Calculated properties

crystal & symmetry & system & functional & remark & result & measured \\
\hline
ordered Sn0.4Si0.2Ge0.4 & #160 & - & PET-OMat-S (machine-learned potential) & - & C44 25.72 GPa; Poisson's ratio (Hill) 0.251; Vickers hardness (empirical model) 4.321 GPa; isotropic aggregate VP 4.198 km/s; aggregate shear-wave velocity VS 2.422 km/s; Debye characteristic temperature from elastic data 263.8 K & - \\
K2HfI6 & R-3 & - & evGW0@r2SCAN & - & calculated band gap Eg 4.40 eV & - \\
Sn2PtS3Se3 & #8 & +1% biaxial strain in the (001) plane & DD-r2SCANH & - & calculated band gap Eg 1.61 eV & - \\
K3RbF4 & Cmmm & - & r2SCAN & - & static dielectric constant ε0 5.8 & - \\
ScRhIr2 & #123 & - & SevenNet-0 (machine-learned potential) & - & formation energy per atom -0.62 eV/atom & - \\
ordered Sc0.5Ga0.5N & #8 & - & LDA & - & calculated Eg^dir 1.902 eV & - \\
TaZnAl2 & #119 & - & HISS & - & C13 63.94 GPa; C33 267.4 GPa; C44 112.2 GPa; Poisson's ratio (Hill) 0.217; isotropic aggregate VP 5.791 km/s; aggregate shear-wave velocity VS 3.480 km/s & - \\
Zn3CoN & #123 & - & SevenNet-0 (machine-learned potential) & without LO-TO splitting & highest phonon wavenumber at q = 0 (without LO–TO splitting) 664 cm^-1 & - \\
Ir3Ga2Al & #123 & -0.75% biaxial strain in the (001) plane & LDA & doubtful: the average over energy may be far from the value at the Fermi level itself, and can even change the other way & DOS within ~0.2 eV of EF 0.354 states/eV per atom & - \\
Al5C3N & #186 & - & r2SCAN & - & lattice parameter a 3.289 Å; lattice constant c 21.68 Å; theoretical density 3.023 g/cm3; nearest-neighbor distance averaged over all atoms 1.922 Å; d_min(Al–first shell) 1.841 Å; maximum distance from Al to its first-shell neighbors 2.136 Å & a = 3.281, c = 21.67 Å (8H), density = 3.039 g/cm³ (X-ray density, X-ray diffraction) \\
β-SrCN2 & - & - & rMS-RPBEl & - & mean atomic volume 18.1 A^3/atom & volume = 17.12 Å³/atom (293 K, diffraction) \\
Na2CuAs & #63 & +1% uniaxial strain along [001] & SevenNet-l3i5 (machine-learned potential) & - & minimum optical phonon frequency ω_min at the Γ point (imaginary modes negative) 85.36 cm^-1 & - \\